Calculated properties

formula  symmetry  case  experimental value  method  remark  result
Ba2Sr2AsSbI2  P2/m, #10  -  -  HSE06  -  mean distance from the I site to its 6 nearest neighbours 3.706 Å
ScIr2AuB2  Cmmm  -  -  r²SCAN  doubtful  lattice constant b 9.201 Å; mean distance from the Au site to its 4 nearest neighbours 2.458 Å
Ba2PbSrO4  Cmmm, #65  -  -  r²SCAN  -  theoretical band gap 2.86 eV
Ga3AlAsSb3  Pmm2, #25  -  -  mBEEF  -  formation energy -0.27 eV per atom
Al3PAs2  Cmc21  -  -  GFN1-xTB (tight binding)  without LO-TO splitting  highest zone-center phonon 405 cm⁻¹
ZrReS4  Cm, #8  -  -  HISS  -  theoretical band gap 0.00 eV
MnGa2Se4  I-4, #82  -  volume 24.76 Å³/atom (diffraction)  PET-OMat-S (machine-learned potential)  -  volume 25.8 Å³ per atom
HgZn3Se2Te2  P3m1  +3% uniaxial strain along [11-20]  -  N12  -  energy relative to the unstrained cell 3.487 meV/atom; uniaxial stress, positive in tension 1.495 GPa
HfCuGe  P-6m2, #187  -  -  HSE06  -  formation energy -0.46 eV per atom
HfNb2N  P4/nmm  -  -  LDA  -  formation energy -1.04 eV per atom
HgSbP  Cm, #8  -0.8% uniaxial deformation along [010]  -  HSE06+D3(BJ)  -  density of states within about 0.2 eV of the Fermi level 0.035 states/eV per atom
Ti3Mo  Amm2, #38  -  -  OFR2  -  density of states within about 0.2 eV of the Fermi level 1.342 states/eV per atom; mean Fermi velocity 2.463 10⁵ m/s